DFT results

[HSE06+D3] beta-arsenic monosulfide: calculated smallest direct band-gap energy Eg,dir = 2.28 eV, volumetric mass density = 3.82 g/cm³; vs experimental value: As4S4 (realgar, P21/c): density 3.56 g/cm³ (specific gravity)
[DFT (r2SCAN)] cubic In2Ir2O7 in Fd-3m: net magnetization = 0.18 μB/atom
[hybrid DFT (HSE06)] tetragonal Ag2InGaTe4 in I-4: calculated energy band gap = 1.08 eV; vs experimental value: AgGa0.5In0.5Te2 (alloy, I-42d): band gap 1.14 eV (film, optical absorption)
[DFT (r2SCAN)] RbCuO in I4/mmm: net magnetization = 0.00 μB/atom
[DFT (r2SCAN)] beta-nickel monohydride: energy cost of H2 loss = 0.04 eV per molecule, relative mass loss Δm/m0 for the first H2 release step = 1.69 %
[DFT-PBEsol] tetragonal TaMoN in P4/nmm: net magnetization = 0.00 μB/atom
[AFQMC on cohesion (against r2SCAN)] cubic perovskite magnesium metastannate: AFQMC correction to the cohesive energy = -0.01 eV atom⁻¹
[r2SCAN+rVV10] orthorhombic InSiAs in Imm2: mean atomic volume = 25.1 Å^3/atom